First-principles data

La3Pb7 (space group Cmmm), (010) surface, 13.0 Å film | DFT-PBEsol | vacuum work function: 3.32 eV
TiZrSn2O6 (space group R3m, #160) | DFT-PBEsol | single-crystal elastic constant C13: 69.99 GPa | single-crystal elastic constant C33: 159.0 GPa | single-crystal elastic constant C44: 29.89 GPa | Poisson's ratio (Hill): 0.344 | polycrystalline longitudinal sound velocity: 5.514 km s⁻¹ | vt (polycrystal): 2.687 km s⁻¹
niobium gallium carbide MAX phase | DFT-PBE | density of states within about 0.4 eV of the Fermi energy: 0.412 states/eV per atom
AuScGe (space group P63mc, #186), neutral Sc vacancy (VSc), calculated in a cell of 36 atoms | rSCAN | density of states within about 0.4 eV of the Fermi energy: 0.227 states/eV per atom
cobalt monoboride (space group Pnma, #62), (001) slab, film 7.8 angstroms in thickness | DFT (LDA) | vacuum work function: 5.26 eV
wurtzite carborundum, (11-20) slab, H-passivated thin film, t = 6.2 Å | DFT-PBE | ionization potential: 5.28 eV
NiIrSi2 (space group Pmn21, #31) | DFT-PBE | lattice parameter along the a axis: 3.477 angstrom | b-axis length: 5.265 angstrom | unit-cell parameter c: 5.916 angstrom
BiSbSeTe2 (space group P2/m, #10), nanosheet, 3-layer | r2SCAN+D3(BJ) | average nearest-neighbor distance ⟨dNN⟩: 2.998 angstrom | geometric thickness (center to center of the outermost atoms): 27.65 angstrom | average interlayer spacing: 10.24 angstrom
aluminium antimonide (space group F-43m, #216), (110) slab, film 13.1 angstroms in thickness | DFT-r2SCAN | conduction band minimum below the vacuum level: 4.22 eV [experiment: electron affinity 3.6 eV ((110) face, photoelectric threshold minus the band gap)]
ordered In0.5Al0.5N (space group R3m, #160), (11-20) slab, film 8.3 angstroms in thickness | DFT-PBEsol | average nearest-neighbor distance ⟨dNN⟩: 1.914 angstrom | z_max − z_min of the slab's atomic positions: 7.014 angstrom | minimum atomic pair distance r_min: 1.809 angstrom
Ti2FeCo (space group P4/mmm), Mn substituting for Co, 25% Mn | DFT (LDA) | density of states within about 0.4 eV of the Fermi energy: 0.721 states/eV per atom | total spin moment per cell: 0.014 μ_B | highest spin moment of any atom: 0.005 μ_B
corundum-type indium sesquioxide (space group R-3c, #167), neutral O vacancy (VO), calculated in a cell of 40 atoms | DFT-HSE06 | theoretical widest band gap in the vicinity of the Fermi level: 1.811 eV | theoretical HOMO-LUMO gap: 1.811 eV [experiment: undoped In2O3 (corundum (α), R-3c): optical gap 3.7 eV]
ordered InTe0.5Se0.5, nanosheet | DFT-r2SCAN | conduction band minimum below the vacuum level: 3.76 eV
L10 FeNi (space group P4/mmm, #123), (110) slab, film 8.8 angstroms in thickness | DFT-PBEsol | net magnetic moment μ: 1.68 μ_B/atom
YAl3O6 (space group R3) | r2SCAN+rVV10 | ΔHf: -3.43 eV atom⁻¹
defect chalcopyrite CdIn2Se4 (space group I-4) | DFT-PBEsol | theoretical widest band gap in the vicinity of the Fermi level: 0.854 eV | theoretical HOMO-LUMO gap: 0.854 eV [experiment: band gap 1.3 eV (β, indirect, absorption edge)]
Bi6Te5SSe3, nanosheet | PET-OMat-S (machine-learned potential) | ΔHf: -0.27 eV atom⁻¹
NiCoFe2B2 (space group Fmm2, #42), neutral Co vacancy (VCo), supercell size: 36 atoms, reference: pure elements | DFT-PBEsol | formation energy E_f: 1.69 eV
D019 Mg0.75Cd0.25 | DFT-PBE | ΔHf: -0.08 eV atom⁻¹ [experiment: formation enthalpy -22 kJ/mol for Mg3Cd (D019)]
L10 PdAg | DFT-PBE | density of states within about 0.4 eV of the Fermi energy: 0.569 states/eV per atom | isotropic shear modulus μ (Hill approximation): 39.19 GPa | modulus of elasticity (Hill average): 106.5 GPa | highest Gamma-point phonon wavenumber of the calculated cell: 186.0 1/cm | ΔE_mix vs. Fm-3m Ag and Fm-3m Pd: -40.44 meV atom⁻¹ | Poisson's ratio (Hill): 0.359
L10 GaMn, (110) slab, film 7.7 angstroms in thickness | DFT-PBEsol | net magnetic moment μ: 1.46 μ_B/atom
ordered Hf0.5Zr0.5N (space group P4/mmm, #123), neutral Zr vacancy (VZr), 32-atom supercell at +1% (001) epitaxial strain | DFT-PBE | density of states within about 0.4 eV of the Fermi energy: 0.304 states/eV per atom
CdPb3SeSTe2 (space group P1, #1) | DFT-PBEsol | orientationally averaged effective hole mass (harmonic average): 0.238 m₀ | Pb3CdSe2Te2–Pb3CdS2Te2 mixing energy (R-3m endmembers as reference): 1.827 meV atom⁻¹
boron nitride (space group P-6m2, #187), nanosheet, 2-layer | rev-vdW-DF2 | average nearest-neighbor distance ⟨dNN⟩: 1.450 angstrom | geometric thickness (center to center of the outermost atoms): 3.283 angstrom | average interlayer spacing: 3.282 angstrom
lautite (CuAsS) | DFT-PBE | V/N: 20.1 Å³/atom [experiment: volume 19.35 Å³/atom (298 K, diffraction)]
NbHf3O8 (space group Pmm2, #25), neutral O vacancy (VO) (site 4 of 6), supercell size: 24 atoms, reference: pure elements | SevenNet-l3i5 (machine-learned potential) | formation energy E_f: 4.54 eV
C15 Zn2Zr | AM05 (remark: doubtful) | density of states within about 0.4 eV of the Fermi energy: 0.943 states/eV per atom
rock-salt InP (space group Fm-3m), (110) surface, 3.9 Å film | DFT-PBEsol | vacuum work function: 4.68 eV [experiment: InP (F-43m): work function 4.65 eV ((110) face)]
β-Si3N4 (space group P63/m) | DFT-PBE (remark: doubtful: it includes the strain energy of another functional's geometry) | ΔHf: -1.10 eV atom⁻¹ [experiment: formation enthalpy -828 kJ/mol (powder, 298.15 K, fluorine combustion calorimetry)]
InAlS3 (space group R3c), Sn substituting for In, 1 in 6 | DFT-r2SCAN (remark: doubtful) | total spin moment per cell: 0.249 μ_B | highest spin moment of any atom: 0.062 μ_B
MoNbCN (space group P63mc, #186), (11-20) slab, film 4.4 angstroms in thickness | DFT-PBE | average nearest-neighbor distance ⟨dNN⟩: 2.069 angstrom | z_max − z_min of the slab's atomic positions: 2.811 angstrom | minimum atomic pair distance r_min: 1.986 angstrom
In2Ag2Li (space group R-3m, #166) | DFT-r2SCAN | density: 7.727 g/cm3 | average nearest-neighbor distance ⟨dNN⟩: 2.820 angstrom | lattice parameter along the a axis: 4.796 angstrom | unit-cell parameter c: 14.64 angstrom | average distance between Li and its 8 nearest neighbours: 2.977 angstrom | average distance between Ag and its 8 nearest neighbours: 2.895 angstrom